Crystal  Space group  Functional  Remark  Computed energy gap [eV]  lab value
IrS2 (iridium sulfide)  Pnma, No. 62  G0W0 with spin-orbit coupling  -  0.99  optical gap = 0.9 eV (orthorhombic, polycrystal, p-type)
Mg3In2Se6  Cc  HSE06 hybrid DFT  -  2.39  -
Pb5HfTi4O15 (lead hafnium titanium oxide)  Cm, No. 8  HSE06 hybrid DFT  -  3.17  -
HfSe15O32  Cm, No. 8  HSE06+D3  -  4.78  -
Ho2MgTe4  Fd-3m  r2SCAN meta-GGA  4f levels left out  1.04  -
half-Heusler NbRuSb  F-43m, No. 216  G0W0 with spin-orbit coupling  -  0.58  -
Ag3P2O7  Imma, No. 74  HSE06 hybrid DFT  -  1.27  -
La4Ti3O12 (lanthanum titanium oxide)  R-3, No. 148  r2SCAN0  -  5.73  band gap = 3.95 eV (powder, diffuse reflectance onset)
Ag2InGaSe4 (silver indium gallium selenide)  I-4, No. 82  HSE06 hybrid DFT  -  1.18  AgGa0.5In0.5Se2 (alloy, I-42d): band gap = 1.4 eV (optical transmission edge)
Ba3AlSb3 (barium aluminum antimonide)  Cmce, No. 64  G0W0 with spin-orbit coupling  -  1.08  -
ZnTe (zinc telluride)  -  an optimally tuned hybrid with spin-orbit coupling  -  2.26  band gap = 2.26 eV
Gd11Al20SbO48  F222, No. 22  HSE06 hybrid DFT  -  4.45  -